PBE predicts that Li2RhGa (F-43m, cubic) has a formation energy from the elements of -0.5 eV/atom.
r²SCAN gives KZn3InO5 (R3m, rhombohedral) a formation energy from the elements of -1.7 eV/atom.
r2SCAN+rVV10 predicts that RbAg (Fm-3m, cubic) has a formation energy from the elements of 0.3 eV/atom.
HSE06 gives orthorhombic ZnGeN2 a formation energy from the elements of -0.3 eV/atom.
r²SCAN predicts that K2NiF4-type Ca2GeO4 has a formation energy from the elements of -2.7 eV/atom.
r²SCAN predicts that MgFe2Cr3O8 (R-3m, rhombohedral) has a formation energy from the elements of -2.3 eV/atom.
HSEsol gives Na2TlTaTe4 (I-42m, tetragonal) a formation energy from the elements of -0.6 eV/atom.
HSEsol predicts that RbAuSe2 (Pmmm, orthorhombic) has a formation energy from the elements of -0.6 eV/atom.
r2SCAN+rVV10 gives Cs2In3Sb3Te (Cm, monoclinic) a formation energy from the elements of -0.5 eV/atom.
r2SCAN+rVV10 predicts that ilmenite-type AgBiO3 has a formation energy from the elements of -0.7 eV/atom.
HSE06 gives LiMn4GaSe6 (P63) a formation energy from the elements of -1.0 eV/atom.
r²SCAN gives ZnTa2O6 (P2_1/c, monoclinic) a formation energy from the elements of -2.8 eV/atom.
r2SCAN+rVV10 predicts that Rb3(OH)3·2H2O (Pm, monoclinic) has a formation energy from the elements of -1.3 eV/atom.
r2SCANh predicts that BeWN2 (R3m, rhombohedral) has a formation energy from the elements of -0.9 eV/atom.
r²SCAN gives GdPtIn (P-62m, hexagonal) a formation energy from the elements of -1.1 eV/atom.
r²SCAN predicts that NaBeAsO4 (Cc, monoclinic) has a formation energy from the elements of -2.1 eV/atom.
r²SCAN predicts that Na2Ta3W6H10 (I4/mmm, tetragonal) has a formation energy from the elements of 0.0 eV/atom.
r²SCAN predicts that CuNb3S6 (P3m1, trigonal) has a formation energy from the elements of -1.1 eV/atom.
Experimentally, TlTe (I4/mcm) has a formation enthalpy of -45 kJ/mol, or -0.233 eV per atom (at 298 K, by electromotive force measurements). r2SCAN+rVV10 predicts that TlTe (Fm-3m, cubic) has a formation energy from the elements of -0.2 eV/atom.
r²SCAN gives LiSc2Mo2N5 (P6_3/mmc, hexagonal) (no spin) a formation energy from the elements of -1.3 eV/atom.
r²SCAN predicts that Tc2OsC (P-6m2, hexagonal) has a formation energy from the elements of -0.1 eV/atom.
r2SCAN+rVV10 gives MgMn4Te5 (I-4, tetragonal) a formation energy from the elements of -0.6 eV/atom.
r²SCAN predicts that Ca2YbTaO6 (P2_1/c, monoclinic) has a formation energy from the elements of -3.4 eV/atom.
r2SCAN+U predicts that MnOF (Pna2_1, orthorhombic) has a formation energy from the elements of -2.3 eV/atom.